{"formula": "Co3In2Te2", "sg": "#166", "xc": "PBE", "average DOS within approximately ±0.2 eV of the Fermi level [states/eV per atom]": 0.866, "spin polarization P close to the Fermi level [%]": -42.84, "largest local magnetic moment (spin contribution) [Bohr magnetons]": 0.764}
{"formula": "EuPdCdZn", "sg": "#216", "xc": "MACE-MPA-0 (machine-learned potential)", "G_Hill [GPa]": 2.90, "modulus of elasticity (Hill average) [GPa]": 8.53, "c11 [GPa]": 61.48, "c12 [GPa]": 46.60, "c44 [GPa]": 1.35, "Poisson's ratio (Voigt–Reuss–Hill average)": 0.472}
{"formula": "Ga2AlP3", "sg": "#44", "xc": "PET-OMAD-S (machine-learned potential)", "cell volume per atom [Å3/atom]": 20.2}
{"formula": "t-HfO2", "xc": "PBE", "theoretical Eg (direct) [eV]": 4.821, "experimental value": "HfO2 (phase not stated): smallest direct gap 5.9 eV"}
{"formula": "ZrNb2N3", "sg": "#71", "xc": "MACE-MPA-0 (machine-learned potential)", "heat of formation [eV/atom]": -1.21}
{"formula": "GeC", "sg": "#156", "xc": "HSE06@PBE", "theoretical Eg (direct) [eV]": 4.185}
{"formula": "marcasite-type RuSb2", "case": "biaxially strained by +2% in the (001) plane, cell otherwise fixed", "xc": "PBEsol", "strain energy [meV/atom]": 18.02, "avg. in-plane stress (+ = tension) [GPa]": 6.615}
{"formula": "Nb3VWC5", "sg": "#160", "xc": "PET-OMat-S (machine-learned potential)", "lowest Γ-point phonon frequency excluding acoustic modes (imaginary reported as negative) [cm^-1]": 64.28}
{"formula": "ordered GeS0.5Se0.5", "sg": "#31", "case": "under biaxial strain of +2.4% in the (010) plane", "xc": "TASK", "me* [mₑ]": 0.29}
{"formula": "LaEuO3", "sg": "#156", "xc": "PBEsol", "bulk modulus B0 [GPa]": 124}
{"formula": "Ga2Se2Te", "sg": "R3m", "xc": "LDA", "cell volume per atom [Å3/atom]": 22.5, "experimental value": "Ga2Se2Te (I41md): volume 28.26 Å³/atom (diffraction)"}
{"formula": "trigonal Te", "case": "biaxially strained by +2% in the (0001) plane, cell otherwise fixed", "xc": "PBE+D3+SOC", "remark": "without LO-TO splitting", "ω_max(Γ) [cm^-1]": 136, "experimental value": "unstrained Te (P3121): highest zone-centre phonon 141.2 cm⁻¹ (powder, Raman)"}
{"formula": "Ti2WMoSi4", "sg": "Pmm2", "xc": "PBEsol", "heat of formation [eV/atom]": -0.42}
{"formula": "AgCuAl", "sg": "#44", "xc": "MACE-MPA-0 (machine-learned potential)", "G_Hill [GPa]": 22.51, "modulus of elasticity (Hill average) [GPa]": 62.76, "Poisson's ratio (Voigt–Reuss–Hill average)": 0.394, "polycrystalline longitudinal elastic wave velocity vl [km s⁻¹]": 4.151, "transverse wave speed cT in a polycrystalline solid [km s⁻¹]": 1.737, "θD^el [K]": 238.7}
{"formula": "In4C2Ge", "sg": "#160", "xc": "PBE", "average DOS within approximately ±0.2 eV of the Fermi level [states/eV per atom]": 0.300}
{"formula": "SnGeN2", "sg": "I-42d", "xc": "PBE", "average DOS within approximately ±0.2 eV of the Fermi level [states/eV per atom]": 0.022}
{"formula": "Fe3GaBi", "sg": "#166", "xc": "PET-OMat-S (machine-learned potential)", "G_Hill [GPa]": 45.61, "modulus of elasticity (Hill average) [GPa]": 116.6, "c11 [GPa]": 152.0, "c12 [GPa]": 63.94, "c13 [GPa]": 46.72, "c33 [GPa]": 167.6}
{"formula": "Ir4PtNi2Al", "sg": "#166", "xc": "PET-OMat-S (machine-learned potential)", "heat of formation [eV/atom]": -0.06}
{"formula": "trigonal Mg3Bi2", "xc": "HSE06", "remark": "doubtful: the step to a band edge, which was taken from another method's bands, may not hold here", "theoretical band gap Eg [eV]": 0.00, "experimental value": "Mg3Bi2 (amorphous): optical gap 0.15 eV (film, possibly lowered by composition fluctuations, optical measurements)"}
{"formula": "Li3Sb", "sg": "#225", "case": "in the Li3Bi lattice", "xc": "PBE0", "theoretical Eg (direct) [eV]": 3.252, "experimental value": "Li3Sb (Fm-3m): smallest direct gap 3.1 eV (film, optical)"}
{"formula": "ordered AlP0.25As0.75", "sg": "#160", "case": "in the Ga4PAs3 lattice", "xc": "AM05", "theoretical band gap Eg [eV]": 1.38}
{"formula": "Al2NP", "sg": "#160", "case": "under biaxial strain of -3% in the (0001) plane", "xc": "LDA", "lowest Γ-point phonon frequency excluding acoustic modes (imaginary reported as negative) [cm^-1]": 144.9}
{"formula": "Co3Pd", "sg": "#187", "xc": "EAM (force field)", "cell volume per atom [Å3/atom]": 12.2}
{"formula": "ZrNbCN", "sg": "#123", "case": "under biaxial strain of +0.5% in the (001) plane", "xc": "PBE", "cell volume per atom [Å3/atom]": 11.9}
{"formula": "MgY", "sg": "#187", "xc": "RPBE", "cell volume per atom [Å3/atom]": 29.7, "experimental value": "MgY (Pm-3m): volume 27.65 Å³/atom (diffraction)"}
{"formula": "Ba3HfO5", "sg": "I4/mcm", "xc": "LAK", "theoretical band gap Eg [eV]": 3.19}
{"formula": "ScBa2BiO6", "sg": "#225", "case": "ordered P4/mmm structure with 100% unlike-atom pairs", "xc": "HSEsol", "theoretical band gap Eg [eV]": 3.34}
{"formula": "ordered Ge0.875Si0.125", "sg": "#146", "xc": "PBEsol", "average DOS within approximately ±0.2 eV of the Fermi level [states/eV per atom]": 0.168}
{"formula": "B2 AgSc", "xc": "revPBE", "average DOS within approximately ±0.2 eV of the Fermi level [states/eV per atom]": 0.867, "⟨vF⟩ [10⁵ m/s]": 4.270}
{"formula": "InBi", "sg": "Pmmn", "xc": "PBEsol", "heat of formation [eV/atom]": 0.01}
{"formula": "TaWS3Te", "sg": "#156", "xc": "r2SCAN+rVV10", "average DOS within approximately ±0.2 eV of the Fermi level [states/eV per atom]": 0.428}
{"formula": "ordered Ca0.5Sr0.5SnO3", "sg": "#123", "xc": "PBEsol", "theoretical Eg (direct) [eV]": 2.425}